DFT results

r2SCAN predicts that L12 Rh3Nb has an a-axis lattice constant of 3.866 Å, a mass per unit volume of 11.54 g/cc, a ⟨dNN⟩ of 2.734 Å, a minimum first-shell coordination distance d_min of Nb of 2.734 Å and a distance from Nb to its farthest first-shell neighbor of 2.734 Å. In the lab, Rh3Nb (Pm-3m) shows a = 3.857 Å (diffraction). r2SCAN+rVV10 predicts that ZrW2S5Se [Cm] has an a-axis lattice constant of 13.52 Å, a b of 3.338 Å, a c-axis length of 8.615 Å, a mass per unit volume of 6.355 g/cc, a ⟨dNN⟩ of 2.456 Å and a conventional unit-cell parameter β of 110.2 degrees. r2SCAN predicts that HfZrPd2Cu2Al2 [P-4m2] has an a-axis lattice constant of 4.448 Å, a c-axis length of 6.335 Å, a mass per unit volume of 8.792 g/cc and a ⟨dNN⟩ of 2.722 Å. HSE06 gives CdCsP [P-6m2] an a-axis lattice constant of 4.436 Å, a c-axis length of 5.802 Å, a mass per unit volume of 4.639 g/cc and a ⟨dNN⟩ of 2.998 Å. r2SCAN predicts that Ba3SiO5 [I4/mcm] has an a-axis lattice constant of 7.298 Å, a c-axis length of 11.27 Å, a mass per unit volume of 5.752 g/cc and a ⟨dNN⟩ of 2.116 Å. Experiment gives Ba3SiO5 (I4/mcm) a = 7.302, c = 11.218 Å (diffraction). r2SCAN gives InNb5 [P4/mmm] an a-axis lattice constant of 3.415 Å, a c-axis length of 9.566 Å, a mass per unit volume of 8.625 g/cc and a ⟨dNN⟩ of 2.857 Å. r2SCAN gives HgYCsBr6 [P312] (at 3 GPa) an a-axis lattice constant of 7.236 Å, a c-axis length of 6.833 Å, a mass per unit volume of 4.833 g/cc, a ⟨dNN⟩ of 2.839 Å, a minimum first-shell coordination distance d_min of Y of 2.769 Å and a distance from Y to its farthest first-shell neighbor of 2.769 Å. r2SCAN gives Ga4P2AsSb [P3m1] (+2% uniaxial strain along [1-100]) an a-axis lattice constant of 4.053 Å, a c-axis length of 13.19 Å, a mass per unit volume of 4.819 g/cc, a ⟨dNN⟩ of 2.418 Å, a distance from P to its farthest first-shell neighbor of 2.453 Å and a mean transverse strain ε_trans of -0.444 %. HSE06 predicts that Pb4SeTe3 [P4/mmm] (+1.5% biaxial strain in the (110) plane) has an a-axis lattice constant of 4.583 Å, a c-axis length of 13.08 Å, a mass per unit volume of 7.804 g/cc, a ⟨dNN⟩ of 3.191 Å, a minimum first-shell coordination distance d_min of Pb of 3.154 Å and a distance from Pb to its farthest first-shell neighbor of 3.384 Å. r2SCAN+D3(BJ) gives Pt2TiSe5Te [Cm] (at 3 GPa) an a-axis lattice constant of 6.186 Å, a b of 10.87 Å, a c-axis length of 6.105 Å, a mass per unit volume of 8.193 g/cc, a ⟨dNN⟩ of 2.496 Å and a minimum first-shell coordination distance d_min of Te of 2.617 Å. r2SCAN gives IrMoNbZr [F-43m] an a-axis lattice constant of 6.487 Å, a mass per unit volume of 11.49 g/cc and a ⟨dNN⟩ of 2.809 Å. r2SCAN predicts that Cu2GeSSe2 [Cmc2_1] has an a-axis lattice constant of 11.58 Å, a b of 6.660 Å, a c-axis length of 6.350 Å, a mass per unit volume of 5.287 g/cc and a ⟨dNN⟩ of 2.300 Å. r2SCAN gives GaMnGe [P4/nmm] an a-axis lattice constant of 4.013 Å, a c-axis length of 5.897 Å, a mass per unit volume of 6.900 g/cc, a ⟨dNN⟩ of 2.525 Å, a minimum first-shell coordination distance d_min of Mn of 2.603 Å and a distance from Mn to its farthest first-shell neighbor of 2.837 Å. Experiment gives it a = 3.963, c = 5.895 Å (Cu2Sb type). r2SCAN predicts that RhZrHf2 [P4/mmm] has an a-axis lattice constant of 3.271 Å, a c-axis length of 7.352 Å, a mass per unit volume of 11.63 g/cc and a ⟨dNN⟩ of 2.886 Å. HSE06 gives Zr2CaTeO8 [Cmmm] (-3% biaxial strain in the (001) plane) an a-axis lattice constant of 6.541 Å, a b of 6.669 Å, a c-axis length of 6.727 Å, a mass per unit volume of 5.410 g/cc, a ⟨dNN⟩ of 1.962 Å and a minimum first-shell coordination distance d_min of Te of 1.896 Å. r2SCAN gives MgSnTe2 [R-3m] an a-axis lattice constant of 4.375 Å, a c-axis length of 21.45 Å, a mass per unit volume of 5.580 g/cc and a ⟨dNN⟩ of 3.053 Å. HSE06+D3 gives GaSF [P3m1] an a-axis lattice constant of 3.646 Å, a c-axis length of 5.104 Å, a mass per unit volume of 3.413 g/cc and a ⟨dNN⟩ of 1.937 Å. r2SCAN gives InGa5P3Sb3 [P3m1] (at 1 GPa) an a-axis lattice constant of 4.104 Å, a c-axis length of 20.53 Å, a mass per unit volume of 5.111 g/cc, a ⟨dNN⟩ of 2.480 Å, a minimum first-shell coordination distance d_min of Sb of 2.567 Å and a distance from Sb to its farthest first-shell neighbor of 2.705 Å. PBEsol predicts that BiAu2In [Pm] (at 8 GPa) has an a-axis lattice constant of 3.812 Å, a b of 4.122 Å, a c-axis length of 5.590 Å, a mass per unit volume of 14.38 g/cc and a ⟨dNN⟩ of 2.796 Å. r2SCAN predicts that Ti3MoCN [Imm2] has an a-axis lattice constant of 4.155 Å, a b of 4.247 Å, a c-axis length of 8.713 Å, a mass per unit volume of 5.736 g/cc and a ⟨dNN⟩ of 2.036 Å. r2SCAN gives TiPbF6 [Fm-3m] an a-axis lattice constant of 8.648 Å, a mass per unit volume of 3.791 g/cc, a ⟨dNN⟩ of 1.945 Å, a minimum first-shell coordination distance d_min of F of 1.873 Å and a distance from F to its farthest first-shell neighbor of 1.873 Å. PBEsol gives Pd2Fe2Cr [Fmmm] (remark: doubtful) an a-axis lattice constant of 3.718 Å, a b of 3.716 Å, a c-axis length of 18.09 Å, a mass per unit volume of 10.01 g/cc, a ⟨dNN⟩ of 2.530 Å and a mean separation ⟨d⟩ between chromium and its 8 closest neighbors of 2.469 Å. r2SCAN gives orthorhombic WP an a-axis lattice constant of 5.737 Å, a b of 3.267 Å, a c-axis length of 6.207 Å, a mass per unit volume of 12.26 g/cc, a ⟨dNN⟩ of 2.461 Å and a minimum W–neighbor distance d_min of 2.461 Å. Experiment gives it a = 5.722, b = 3.243, c = 6.211 Å (MnP-type orthorhombic, 300 K, Pnma setting, powder X-ray diffraction, on the paper's own axes) and a density of 12.3 g/cm³ (MnP-type). r2SCAN gives WLuO4 [P2/c] (at 15 GPa) an a-axis lattice constant of 4.957 Å, a b of 5.281 Å, a c-axis length of 5.056 Å, a mass per unit volume of 10.72 g/cc, a ⟨dNN⟩ of 1.930 Å and a minimum first-shell coordination distance d_min of O of 1.828 Å. r2SCAN gives In2Al5P7 [R3m] an a-axis lattice constant of 3.957 Å, a c-axis length of 68.00 Å, a mass per unit volume of 3.142 g/cc and a ⟨dNN⟩ of 2.389 Å. HSE06 gives AgCs5Cl4 [I4/mmm] an a-axis lattice constant of 5.072 Å, a c-axis length of 35.88 Å, a mass per unit volume of 3.290 g/cc, a ⟨dNN⟩ of 3.508 Å, a minimum first-shell coordination distance d_min of Ag of 3.586 Å and a distance from Ag to its farthest first-shell neighbor of 3.772 Å. r2SCAN predicts that Ga4Zn2InMgBa2 [C222] (-0.5% biaxial strain in the (001) plane) has an a-axis lattice constant of 6.439 Å, a b of 11.24 Å, a c-axis length of 6.505 Å, a mass per unit volume of 5.808 g/cc, a ⟨dNN⟩ of 2.827 Å and a minimum first-shell coordination distance d_min of Ba of 3.458 Å. PBEsol gives SrLa2Ga3 [P4/mmm] an a-axis lattice constant of 3.756 Å, a c-axis length of 11.23 Å, a mass per unit volume of 6.021 g/cc and a ⟨dNN⟩ of 3.215 Å. PBEsol gives ZnV2O6 [C2] (remark: doubtful: this method may have relaxed the cell to another structure than the given one) an a-axis lattice constant of 9.799 Å, a b of 3.600 Å, a c-axis length of 6.741 Å, a mass per unit volume of 3.706 g/cc, a ⟨dNN⟩ of 1.737 Å and a conventional unit-cell parameter β of 97.18 degrees. Experimentally, it has a density of 4.38 g/cm³ (single crystal, X-ray density). r2SCAN gives SrZrSO6 [P312] an a-axis lattice constant of 5.120 Å, a c-axis length of 5.189 Å, a mass per unit volume of 4.326 g/cc, a ⟨dNN⟩ of 1.822 Å, a minimum first-shell coordination distance d_min of Zr of 2.087 Å and a distance from Zr to its farthest first-shell neighbor of 2.087 Å. PBEsol gives Ru2Si [Fm-3m] (at 8 GPa) an a-axis lattice constant of 5.510 Å, a mass per unit volume of 9.140 g/cc, a ⟨dNN⟩ of 2.386 Å, a minimum first-shell coordination distance d_min of Si of 2.386 Å, a distance from Si to its farthest first-shell neighbor of 2.386 Å and a change in cell volume of -3.084 %. When Ru2Si (orthorhombic, Pnma) at ambient pressure is measured, the density is 9.75 g/cm³. r2SCAN gives Al2InPAs2 [P3m1] an a-axis lattice constant of 4.060 Å, a c-axis length of 9.988 Å, a mass per unit volume of 4.072 g/cc and a ⟨dNN⟩ of 2.444 Å.